{"compound": "monoclinic ordered Ta0.5Nb0.5O2", "space_group": "P21/c, #14", "method": "HSE06 hybrid DFT", "calculated Eg^dir [eV]": 0.88, "calculated band gap including spin-orbit coupling [eV]": 0.80, "crystallographic density Dx [g/cm³]": 8.04, "ΔE vs. competing phases [meV atom⁻¹]": 72}
{"compound": "calcium-ferrite-type NaFeSnO4", "method": "r²SCAN+U", "calculated Eg^dir [eV]": 2.20}
{"compound": "trigonal SrGaSiH", "space_group": "P3m1, #156", "method": "HSE06 hybrid DFT", "calculated Eg^dir [eV]": 1.73, "calculated band gap including spin-orbit coupling [eV]": 0.95}
{"compound": "Ba2SiSe4", "space_group": "P21/m", "method": "HSE06 hybrid DFT", "calculated Eg^dir [eV]": 3.25}
{"compound": "AgAlS2", "space_group": "P3m1", "experiment": "AgAlS2 (I-42d): band gap = 3.13 eV (single crystal, room-temperature gap); AgAlS2 (chalcopyrite, I-42d): density = 3.94 g/cm³", "method": "HSEsol", "calculated Eg^dir [eV]": 2.99, "crystallographic density Dx [g/cm³]": 4.63, "ΔE vs. competing phases [meV atom⁻¹]": 51}
{"compound": "orthorhombic Ba2ThO4", "space_group": "Pbca, #61", "method": "HSE06 hybrid DFT", "calculated Eg^dir [eV]": 4.78, "calculated band gap including spin-orbit coupling [eV]": 4.45}
{"compound": "double perovskite Ca2ScTaO6", "method": "DFT (PBEsol)", "calculated Eg^dir [eV]": 3.80}
{"compound": "monoclinic BaReN3", "space_group": "C2/c, #15", "method": "HSE06 hybrid DFT", "calculated Eg^dir [eV]": 2.93, "calculated band gap including spin-orbit coupling [eV]": 2.74}
{"compound": "AgV2O6", "space_group": "P-1", "method": "HSE06 hybrid DFT", "calculated Eg^dir [eV]": 2.56, "crystallographic density Dx [g/cm³]": 4.03, "ΔE vs. competing phases [meV atom⁻¹]": 53}
{"compound": "tetragonal Cu6TiO8", "space_group": "I422, #97", "method": "r2SCAN meta-GGA", "calculated Eg^dir [eV]": 0.50}
{"compound": "chalcopyrite magnesium silicon arsenide", "space_group": "I-42d, #122", "experiment": "optical gap = 1.83 eV (at an unstated temperature)", "method": "HSE06 hybrid DFT", "calculated Eg^dir [eV]": 1.81}
{"compound": "tetragonal DyBi2O4Br", "space_group": "P4/mmm, #123", "method": "HSE06 hybrid DFT", "remark": "4f levels left out", "calculated Eg^dir [eV]": 2.84, "calculated band gap including spin-orbit coupling [eV]": 2.12}
{"compound": "rhombohedral Ba2Hf7O16", "space_group": "R-3, #148", "method": "HSE06 hybrid DFT", "calculated Eg^dir [eV]": 5.93, "calculated band gap including spin-orbit coupling [eV]": 5.70}
{"compound": "Cu2MgSnTe4", "space_group": "I-42m", "method": "HSE06 hybrid DFT", "calculated Eg^dir [eV]": 0.89}
{"compound": "monoclinic MgTeO4", "space_group": "P2/c, #13", "method": "HSE06 hybrid DFT", "calculated Eg^dir [eV]": 3.73, "calculated band gap including spin-orbit coupling [eV]": 3.62}
{"compound": "YBi3O6", "space_group": "P1", "system": "no spin", "method": "r2SCAN meta-GGA", "calculated Eg^dir [eV]": 2.61}